Calculated properties

With PET-MAD-S 1.6 (machine-learned potential), we obtain for GaBP$_2$ (#156) (+1% uniaxial strain parallel to [0001]) an atomic volume of 16 A^3/atom.
Calculations on MgZnGa$_4$O$_8$ (#216) with PBE yield a m$_e$* of 0.25 m0.
With PBEsol, we obtain for Cd$_3$ZnS$_3$Se (#160) a bulk modulus B$_0$ of 63 GPa.
Calculations on TiSi2C3 (P63mc) with HSE06 yield a computed lowest direct band-gap energy E$_{dir}$ of 1.931 eV.
With PBEsol, we obtain for Hf$_3$TiN$_4$ (#11) (biaxially strained by +2.4% in the (100) plane) an atomic volume of 11 A^3/atom.
With SevenNet-0+D3(BJ) (machine-learned potential), we obtain for tungsten sulfoselenide (#187) (-2.25% uniaxial strain parallel to [11$\bar{2}$0]) an atomic volume of 19 A^3/atom.
Calculations on HfZrSn$_2$S$_8$ (#156) (biaxially strained by +1.6% in the (0001) plane) with GLLB-SC yield a m$_e$* of 0.64 m0.
With PBE, we obtain for an ultrathin sheet of antimony telluride (+1% in-plane biaxial strain) an IP of 5.1 eV.
Calculations on Hg$_6$S$_3$Te$_2$Se (#157) with Stillinger-Weber (force field) yield an atomic volume of 28 A^3/atom.
With PBE+D3, we obtain for antiperovskite Na$_3$OCl a m$_e$* of 0.36 m0.
Calculations on Si$_2$CO$_6$ (#5) (+2.4% uniaxial strain parallel to [010]) with GW (G0W0@PBE) yield a computed E$_g$ of 9.3 eV.
Calculations on VTaHfC$_3$ (#156) with PBE yield a heat of formation of -0.7 eV/atom.
With PBE, we obtain for TiCoNi3Si10 (R3m) a density of states within about 0.4 eV of the Fermi energy of 0.299 states/eV per atom.
Calculations on NaLaHf$_2$O$_6$ (#123) with PBE (remark: doubtful) yield an orientationally averaged effective hole mass (harmonic average) of 1.661 m0.
Calculations on carbon (#227) with CHGNet 0.3.0 (machine-learned potential) yield a bulk modulus B$_0$ of 318 GPa. In experiments on it, the bulk modulus is 433 GPa (diamond).
Calculations on Cr$_2$WMoN$_4$ (#156) with PET-OMat-S (machine-learned potential) yield a lowest zone-centre optic mode frequency (negative when imaginary) of 60.90 cm-1.
With PET-MAD-S 1.6 (machine-learned potential), we obtain for Ti$_2$WRu$_3$ (#65) (-1.5% uniaxial strain parallel to [100]) an atomic volume of 15 A^3/atom.
With HSE06@PBE, we obtain for In$_3$AlN$_4$ (#7) (biaxially strained by +2% in the (001) plane) a computed lowest direct band-gap energy E$_{dir}$ of 1.157 eV.
Calculations on NaSbSeTe (R3m) with PBEsol yield a m$_e$* of 0.15 m0.
With PBEsol, we obtain for Li3SiC2 (Imm2) (remark: doubtful: it includes the strain energy of another functional's geometry) a heat of formation of 0.4 eV/atom.
Calculations on Mn$_2$GaAl$_2$Pb (#99) (cell parameters taken from Mn$_2$GaAl$_2$Ge) with PBEsol yield a total magnetic moment per atom of 0.6 μB per atom.
With PBEsol, we obtain for SrPbRu$_2$O$_6$ (#121) (biaxially strained by -0.5% in the (110) plane) an a-axis lattice constant of 5.496 Å, a length of lattice vector c of 7.894 Å, a density of 8.259 g/cc, an average nearest-neighbour interatomic distance of 2.083 Å, a smallest first-neighbour distance of oxygen of 1.972 Å and a maximum first-shell bond length around oxygen of 1.990 Å.
Calculations on Ru$_3$Al$_4$ (#8) with WC yield a density of states within about 0.2 eV of the Fermi energy of 0.556 states/eV per atom.
With PBEsol, we obtain for silver chromate (#63) an atomic volume of 13 A^3/atom. Experiment gives Ag2CrO4 (Pnma) a volume of 13.99 Å³/atom (diffraction).